Simulation summary

PBE gives SnTi2Sr2BaO9 in P3m1 (+3% biaxial strain in the (11-20) plane) a calculated energy gap of 2.48 eV.

HSE06@PBE gives Bi2STe2 in R3m a calculated energy gap of 0.97 eV. When Bi2STe2 (R-3m) is measured, the band gap is 0.22 eV (polycrystal, from the Seebeck coefficient against temperature).

r2SCANh gives Ga2InSb3 in R3 a calculated energy gap of 0.44 eV.

mBJ predicts that ordered Ge0.5Si0.5O2 in P2 (-1% uniaxial strain along [001]) has a calculated energy gap of 6.93 eV.

LDA predicts that a sheet of VNI has a calculated energy gap of 0.00 eV.

PBE predicts that GaInSc2N4 in P3m1 (on the lattice of Sc2InAlN4) has a calculated energy gap of 1.40 eV.

LDA predicts that BiTaC2 in P63mc has a calculated energy gap of 0.00 eV.

HSE06@PBE gives lithium niobate in R3 (R3 order with 43% unlike pairs) a calculated energy gap of 4.37 eV. Measurements on LiNbO3 (trigonal, R3c) find a band gap of 4.0 eV.

HSE06@PBE predicts that ordered WS0.25Se1.75 in P3m1 (+3.6% uniaxial strain along [1-100], other dimensions held) has a calculated energy gap of 1.03 eV.

PBE predicts that CoSe in P63/mmc (on the lattice of CrSe) has a calculated energy gap of 0.00 eV.

HSE06 predicts that LaSbO3 in P21/m has a calculated energy gap of 3.03 eV.

HSEsol predicts that CuSbF2Br2 in Pmn2_1 has a calculated energy gap of 2.01 eV.

PBE gives orthorhombic cadmium metastannate a calculated energy gap of 0.66 eV. When CdSnO3 (Pnma) is measured, the band gap is 3.0 eV (powder).

HSE06@PBE gives PdCs2I6 in I4/mmm (+1% biaxial strain in the (001) plane, other dimensions held) a calculated energy gap of 0.93 eV.

WC gives Zn2MgCdSe4 in P-42m (+2.4% biaxial strain in the (110) plane) a calculated energy gap of 0.83 eV.

PBEsol gives MgGaAlO4 in R3m (+1.2% biaxial strain in the (11-20) plane) a calculated energy gap of 2.84 eV.